Calculations on sulvanite-type Cu$_3$TaS$_4$ [P-43m] with PBE yield a density of 4.847 g/cm³, a mean distance to the nearest neighbour of 2.341 Å, a lattice constant a of 5.553 Å and a mean distance from the Ta site to its 4 nearest neighbours of 2.318 Å. In experiments on Cu3TaS4 (P-43m), a = 5.514 Å (powder).
With r2SCAN, we obtain for rutile HfO$_2$ [P4$_2$/mnm] a density of 9.398 g/cm³, a mean distance to the nearest neighbour of 2.078 Å, a lattice constant a of 4.817 Å, a lattice constant c of 3.206 Å and a shortest distance from Hf to another atom of 2.078 Å. Measurements on HfO2 (phase not stated) find a density of 10.108 g/cm³ (X-ray diffraction).
Calculations on ordered GaSb$_{0.25}$As$_{0.75}$ [P-43m] with PBEsol yield a density of 5.385 g/cm³, a mean distance to the nearest neighbour of 2.489 Å, a lattice constant a of 5.778 Å and a mean distance from the Sb site to its 4 nearest neighbours of 2.585 Å.
Calculations on CrCoB$_2$ [Amm2] with PBE yield a density of 6.763 g/cm³, a mean distance to the nearest neighbour of 1.973 Å, a lattice constant a of 2.931 Å, a lattice constant b of 2.942 Å, a lattice constant c of 7.547 Å and a mean distance from the Cr site to its 7 nearest neighbours of 2.162 Å.